crystal  space group  case  theory  remark  result  experiment
tetragonal Mg2TeSe  P4/mmm  3/3 SL  DFT-PBEsol  -  volume per atom 23.5 A^3/atom  -
cubic Ag2O  Pn-3m  -  MACE-MPA-0+D3(BJ) (machine-learned potential)  -  volume per atom 18.1 A^3/atom  volume = 17.50 Å³/atom (diffraction)
D0a NbNi3  -  -  DFT-PBE  -  a 4.253 angstrom; b 5.112 angstrom; c-axis lattice parameter 4.551 angstrom; mass density 9.027 g/cm³; average nearest-neighbour interatomic distance 2.533 angstrom; average distance from Nb to its 12 nearest neighbors 2.607 angstrom  a = 4.26, b = 5.116, c = 4.565 Å (diffraction, on the paper's own axes)
monoclinic Sc2Nb2AuAg  Cm  -  DFT-PBE  -  a 13.04 angstrom; b 3.026 angstrom; c-axis lattice parameter 6.031 angstrom; mass density 8.326 g/cm³; average nearest-neighbour interatomic distance 2.965 angstrom; conventional unit cell angle β 103.4 °  -
ZnHgSTe  P3m1  -  DFT (r2SCAN)  -  volume per atom 27.3 A^3/atom  -
rhombohedral Ag2TaNbO6  R32  2/2 SL  DFT-PBEsol  -  volume per atom 11.9 A^3/atom  -
BiSbS3  -  two-dimensional (2D) nanosheet  HSEsol  -  calculated E_g^dir 1.643 eV  -
trigonal Ti2NbVCr2N6  P3m1  1/1 SL  DFT-PBEsol  -  volume per atom 9.1 A^3/atom  -
monoclinic Cd3SSeTe  Cm  -  DFT-PBE  -  volume per atom 30.5 A^3/atom  -
monoclinic CsLuSeS  P2/m  1/1 SL  DFT-PBEsol  -  volume per atom 28.5 A^3/atom  -
rhombohedral NbSTe  R3m  -  PBE+D3(BJ)  -  mass density 6.446 g/cm³; average nearest-neighbour interatomic distance 2.572 angstrom; a 3.463 angstrom; c-axis lattice parameter 18.79 angstrom; average distance from Te to its 3 nearest neighbors 2.804 angstrom  -
WSeTe  -  sheet, two layers, turned 180°, Te over a hollow  DFT (LDA)  -  calculated E_gap 0.90 eV  -
tetragonal SrCoO2  P4/mmm  -  WC  doubtful: it includes the strain energy of another functional's geometry  formation energy per atom -1.87 eV/atom  -
MoS2  -  two-dimensional (2D) nanosheet, bilayer, one layer rotated by 180°, S at the hollow site  PBE+D3(BJ)  -  E_vac − E_VBM 5.43 eV  -
monoclinic MoWO6  P2_1/m  2/2 SL  DFT-PBE  -  bulk elastic modulus 106 GPa  -
monoclinic WMoP2As2  Cm  -  rSCAN  -  formation energy per atom -0.30 eV/atom  -